Computed values

[PBEsol] La4O (space group Pm-3m) (remark: without LO-TO splitting): maximum zone-center phonon frequency (no LO-TO splitting) = 286 cm-1
[PBEsol] Sc2HfVO (space group P4/mmm) (remark: not the ground state; without LO-TO splitting): maximum zone-center phonon frequency (no LO-TO splitting) = 522 cm-1
[PBEsol] w-boron nitride (space group No. 186), [11-20] axis strained uniaxially by -1.5% (remark: without LO-TO splitting): maximum zone-center phonon frequency (no LO-TO splitting) = 1125 cm-1; vs experimental value: unstrained BN (hexagonal, AA' stacking, P63/mmc): highest zone-centre phonon 1366 cm⁻¹ (Raman spectroscopy)
[r²SCAN] high-temperature tetragonal niobium oxyphosphate, biaxially strained by +1.6% in the (100) plane (remark: without LO-TO splitting): maximum zone-center phonon frequency (no LO-TO splitting) = 1161 cm-1